{"compound": "PtRuBaO₆", "space_group": "P312, no. 149", "method": "HSE", "largest atomic spin magnetic moment [μB]": 1.502}
{"compound": "MnSr₂O₃F (100) surface", "space_group": "P4/nmm, no. 129", "system": "9.5 Å film", "method": "HSE", "remark": "not the ground state", "largest atomic spin magnetic moment [μB]": 3.468}
{"compound": "TbSeO₃Cl (010) surface", "space_group": "Pnma, no. 62", "system": "3.5 Å film", "method": "r²SCAN", "largest atomic spin magnetic moment [μB]": 5.844}
{"compound": "NiK₃O₂", "space_group": "P4₂/mnm, no. 136", "method": "r²SCAN", "largest atomic spin magnetic moment [μB]": 0.845}
{"compound": "OsCs₂Cl₅Br", "space_group": "I4mm, no. 107", "method": "r2SCAN+D3(BJ)-ATM", "largest atomic spin magnetic moment [μB]": 1.313}
{"compound": "Mo₂FeCsO₈", "space_group": "P3̄, no. 147", "system": "neutral oxygen vacancy (V(O)) (4-fold site), 36-atom cell", "method": "r²SCAN", "remark": "not the ground state", "largest atomic spin magnetic moment [μB]": 3.952}
{"compound": "CrRbSe₂ (112̄0) surface", "space_group": "R3m, no. 160", "system": "5.7 Å film", "method": "SCAN+rVV10", "remark": "doubtful: the cell's symmetry or starting geometry may have kept it from a lower structure", "largest atomic spin magnetic moment [μB]": 3.254}
{"compound": "scheelite VEuO₄ (001) surface", "system": "11.3 Å film", "method": "HSE", "largest atomic spin magnetic moment [μB]": 5.963}
{"compound": "NaTl2AlF6", "space_group": "Fm-3m", "system": "neutral Al vacancy, 40-atom cell", "method": "r²SCAN", "remark": "doubtful: the result may have an error that comes from the set-up or the analysis", "largest atomic spin magnetic moment [μB]": 0.233}
{"compound": "MoIr", "system": "(110) film, about 10 Å thick ({100} on the underlying cubic axes), with Co for the outermost Ir", "method": "HSEsol", "remark": "doubtful", "largest atomic spin magnetic moment [μB]": 2.014}
{"compound": "CuSeO4", "space_group": "C2/c", "method": "r²SCAN", "largest atomic spin magnetic moment [μB]": 0.697, "lab value": "CuSeO4 (Pnma): ordered moment = 0.9 μB (for Cu, 7.2 K)"}
{"compound": "CrSr₂BaF₈ (110) surface", "space_group": "P1̄, no. 2", "system": "3.5 Å film", "method": "HISS", "largest atomic spin magnetic moment [μB]": 3.297}
{"compound": "NiCs₂Cl₅", "space_group": "I4mm, no. 107", "method": "HISS", "largest atomic spin magnetic moment [μB]": 1.058}
{"compound": "Ta₂NiO₆ (001) surface", "space_group": "P4₂/mnm, no. 136", "system": "4.5 Å film", "method": "GGA-PBEsol", "largest atomic spin magnetic moment [μB]": 1.374}
{"compound": "SbVO4", "space_group": "I41md", "method": "r²SCAN", "largest atomic spin magnetic moment [μB]": 1.620}
{"compound": "WMn₃O₆", "space_group": "R3, no. 146", "method": "r2SCAN+rVV10", "largest atomic spin magnetic moment [μB]": 4.313, "lab value": "ordered moment = 4.4 μB (Ni3TeO6-type, for Mn, 5 K, neutron powder diffraction)"}
{"compound": "CoCa₂TeO₆ (010) surface", "space_group": "P2₁/c, no. 14", "system": "5.6 Å film", "method": "HSE", "largest atomic spin magnetic moment [μB]": 2.822}
{"compound": "FeCa₃N₃ (001) surface", "space_group": "Cmcm, no. 63", "system": "5.0 Å film", "method": "HSE", "largest atomic spin magnetic moment [μB]": 2.439}
{"compound": "Cu₂Ge₃O₈ (110) surface", "space_group": "C2/m, no. 12", "system": "9.7 Å film", "method": "HLE16", "remark": "not the ground state", "largest atomic spin magnetic moment [μB]": 0.489}
{"compound": "MnLiSb", "space_group": "P4/nmm, no. 129", "method": "GGA-PBEsol", "largest atomic spin magnetic moment [μB]": 3.780}
{"compound": "Pt₃MnO₆", "space_group": "Cmmm, no. 65", "method": "r2SCAN-L", "remark": "not the ground state", "largest atomic spin magnetic moment [μB]": 4.472}
{"compound": "ReTl₂Cl₂Br₄ (110) surface", "space_group": "C2/m, no. 12", "system": "17.2 Å film", "method": "HSE", "remark": "not the ground state", "largest atomic spin magnetic moment [μB]": 2.104}
{"compound": "BiCu₂AgF₈", "space_group": "I422, no. 97", "method": "SCAN+rVV10", "largest atomic spin magnetic moment [μB]": 0.768}
{"compound": "NiAsO₄ (100) surface", "space_group": "I4₁md, no. 109", "system": "9.3 Å film", "method": "r2SCAN+rVV10", "largest atomic spin magnetic moment [μB]": 1.259}
{"compound": "B₆PAs₃Sb₂", "space_group": "P3m1, no. 156", "system": "neutral phosphorus vacancy (V(P)), 48-atom cell", "method": "r2SCAN+D4", "remark": "doubtful: the cell, or its vacuum, may be too small for this result", "largest atomic spin magnetic moment [μB]": 0.414}
{"compound": "VHf₃O₈", "space_group": "C2/m, no. 12", "method": "TASK", "largest atomic spin magnetic moment [μB]": 1.101}
{"compound": "rutile NiF₂", "method": "GGA-PBEsol", "largest atomic spin magnetic moment [μB]": 1.596, "lab value": "ordered moment = 2 μB (tetragonal, for Ni, 23 K)"}
{"compound": "NiSc₄CaO₈", "space_group": "R3m, no. 160", "method": "r²SCAN", "largest atomic spin magnetic moment [μB]": 1.667}
{"compound": "Ni₃PtFe₃ (100) surface", "space_group": "I4mm, no. 107", "system": "5.1 Å film", "method": "GGA-PBEsol", "largest atomic spin magnetic moment [μB]": 2.893}
{"compound": "CoMgNa₂F₆", "space_group": "R3, no. 146", "method": "rVV10+U", "largest atomic spin magnetic moment [μB]": 2.839}
{"compound": "AuFr₅Br₄", "space_group": "Fmmm, no. 69", "system": "selenium at the bromine position (Se(Br)) (site 2 of 2), 1 in 12", "method": "HSE", "remark": "doubtful: two programs disagree under PBEsol", "largest atomic spin magnetic moment [μB]": 0.883}
{"compound": "CrInS₃", "space_group": "Cmc2₁, no. 36", "system": "2D form, 2 layers", "method": "r²SCAN", "largest atomic spin magnetic moment [μB]": 2.933}